First-principles data

| Formula | Symmetry | System | Method | Remark | Result | expt. |
|---|---|---|---|---|---|---|
| Al$_6$AsP$_2$Sb$_3$ | Cm, No. 8 | - | PBE | - | electron band mass 0.13 m₀ | - |
| Ge$_3$Si$_3$N$_8$ | R$\bar{3}$m, No. 166 | B on the Ge site (6-fold site), 1 of 6 replaced | PBEsol | - | net spin magnetization integrated over the cell 1 μB; maximum atom-resolved spin moment 0.221 μB | - |
| anatase-type ZrO$_2$ | - | P on the O site, 1 of 20 replaced | HSE06@PBE | doubtful | theoretical largest gap near E$_F$ 1.892 eV | ZrO2 (phase not stated): band gap 5.8 eV (gate oxide) |
| Zn2GeSiN4 | Pc | - | PET-OMAD-S (machine-learned potential) | - | heat of formation -0.63 eV per atom | - |
| InGaAlAs$_3$ | P3m1, No. 156 | (11$\bar{2}$0) slab, 8.3 Å thick film | PBEsol | doubtful: it includes the strain energy of another functional's geometry | E$_{surf}$ 0.64 J/m² | - |
| Sc$_3$C$_2$F | P$\bar{3}$m1, No. 164 | (11$\bar{2}$0) slab, 9.9 Å thick film | vdW-DF2 | - | conduction band minimum below the vacuum level 2.50 eV | - |
| Sc$_3$In$_2$N$_5$ | C2/m, No. 12 | - | PBEsol | doubtful: it includes the strain energy of another functional's geometry | heat of formation -1.13 eV per atom | - |
| K$_3$SbS$_4$ | I$\bar{4}$3m, No. 217 | - | PBE+D4 | - | cell volume per atom 28.7 Å³/atom | K3SbS4 (Cmc21): volume 29.12 Å³/atom (diffraction) |
| TiRuTe | F$\bar{4}$3m, No. 216 | - | r2SCAN | - | cell length a 6.106 angstrom | - |
| WSSe | - | two-dimensional crystal | PBEsol | doubtful | VBM depth below vacuum 5.79 eV | - |
| WMoO$_6$ | Amm2, No. 38 | - | LDA | doubtful: it includes the strain energy of another functional's geometry | heat of formation -2.32 eV per atom | - |
| TiGaAl | I4$_1$md, No. 109 | neutral Ti vacancy (next to 6 Al, 4 Ga and 2 Ti), cell size N$_{atoms}$ = 24 | LDA | - | average DOS within approximately ±0.4 eV of the Fermi level 0.427 states/eV per atom | - |
| RuNiAl$_6$ | P$\bar{6}$m2, No. 187 | (11$\bar{2}$0) slab, 4.2 Å thick film | LDA | - | average nearest-neighbor distance ⟨d$_{NN}$⟩ 2.431 angstrom; film thickness (nucleus to nucleus) 2.731 angstrom; minimum nearest-neighbour distance 2.371 angstrom | - |
| MnFeCo | I4mm, No. 107 | (100) slab, 4.2 Å thick film | PBEsol | doubtful | spin polarization near the Fermi level -35.36 %; maximum atom-resolved spin moment 3.598 μB | - |
| Ba3Zr2O7 | I4/mmm | neutral Zr vacancy, 24-atom cell, from the pure elements | MACE-MPA-0 (machine-learned potential) | - | defect formation enthalpy ΔH$_f$ 15.63 eV | - |
| HfZr$_5$N$_6$ | Pmmm, No. 47 | P on the N site (site 4 of 4), 1 of 12 replaced | PBEsol | - | average DOS within approximately ±0.4 eV of the Fermi level 0.324 states/eV per atom | - |
| alpha-quartz SiO2 | P3221 | N substituting for O, 1 in 18 | LAK | - | theoretical largest gap near E$_F$ 3.485 eV; theoretical occupied-unoccupied gap 2.160 eV | undoped SiO2 (quartz, P3121): band gap 9.0 eV (approximate) |
| W$_6$MoN$_7$ | P$\bar{6}$m2, No. 187 | - | PET-MAD-S 1.6 (machine-learned potential) | - | C$_{44}$ 86.94 GPa; Poisson's ratio (Hill) 0.332 | - |
| InGaAlSb3 | Pmm2 | - | PBEsol | - | cell length a 4.426 angstrom; cell length b 4.429 angstrom; lattice parameter c 18.83 angstrom | - |
| hcp Ni | P63/mmc | (0001) surface, 4.1 Å film | PBE | - | spin polarization near the Fermi level -80.94 %; maximum atom-resolved spin moment 0.674 μB | - |
| Al8As7Sb | C2 | Sn substituting for As (site 1 of 4), 3.57% Sn | r²SCAN+rVV10 | - | net spin magnetization integrated over the cell 1 μB; maximum atom-resolved spin moment 0.279 μB | - |
| Ta2NbGe3Si3 | C2 | (001) surface, 13.3 Å film | PBEsol | - | average nearest-neighbor distance ⟨d$_{NN}$⟩ 2.561 angstrom; film thickness (nucleus to nucleus) 12.02 angstrom; minimum nearest-neighbour distance 2.500 angstrom | - |
| SrPbHfTiO$_6$ | Pmm2, No. 25 | - | r2SCAN | doubtful: it includes the strain energy of another functional's geometry | heat of formation -3.15 eV per atom | - |
| wolframite-type ScTaO$_4$ | - | (001) slab, 10.2 Å thick film | PBE | doubtful: it includes the strain energy of another functional's geometry | E$_{surf}$ 1.31 J/m² | - |
| Mn$_2$Cu$_3$ | C2/m, No. 12 | (100) slab, 11.0 Å thick film | PET-OMat-S (machine-learned potential) | - | E$_{surf}$ 1.78 J/m² | - |
| MnFe | P4/mmm | (101) surface, 11.9 Å film | WC | doubtful: it includes the strain energy of another functional's geometry | E$_{surf}$ 2.91 J/m² | - |
| alpha-LaC$_2$ | - | Y on the La site, 1 of 8 replaced | PBEsol | - | average DOS within approximately ±0.4 eV of the Fermi level 0.318 states/eV per atom | - |
| Co$_3$Cu$_2$ | Immm, No. 71 | (001) slab, 18.2 Å thick film | LDA | - | average nearest-neighbor distance ⟨d$_{NN}$⟩ 2.370 angstrom; film thickness (nucleus to nucleus) 16.68 angstrom; minimum nearest-neighbour distance 2.276 angstrom | - |
| Sc$_3$AlN$_4$ | Pm$\bar{3}$m, No. 221 | neutral N vacancy (next to 2 Al and 4 Sc), cell size N$_{atoms}$ = 32 | PBEsol | doubtful | net spin magnetization integrated over the cell 0.193 μB; maximum atom-resolved spin moment 0.010 μB | - |
| AgAl4 | C2/m | (100) surface, 8.2 Å film | LDA | - | electron work function 4.11 eV | - |
| BiSb | P2/c | (001) surface, 9.6 Å film | PBEsol | - | electron work function 4.32 eV | - |
| ZrPI | P3m1 | - | LDA | - | theoretical lowest direct bandgap 1.568 eV | - |